CsAg5Te3 (space group P42/mnm)
functional: rVV10
E_f: -0.26 eV/atom

goslarite (ZnSO4·7H2O)
functional: PBE+D3
mean atomic volume: 8.8 Å3/atom

PbAg7P3S12 (space group P21/c, #14)
functional: revPBE+D3
mean atomic volume: 20.3 Å3/atom
observed: volume = 21.37 Å³/atom (293 K, diffraction)

monoclinic GeP (space group C2/m)
functional: PBE0
remark: it relaxed far from the starting structure
E_f: -0.03 eV/atom
observed: formation enthalpy = -21 kJ/mol (298.15 K)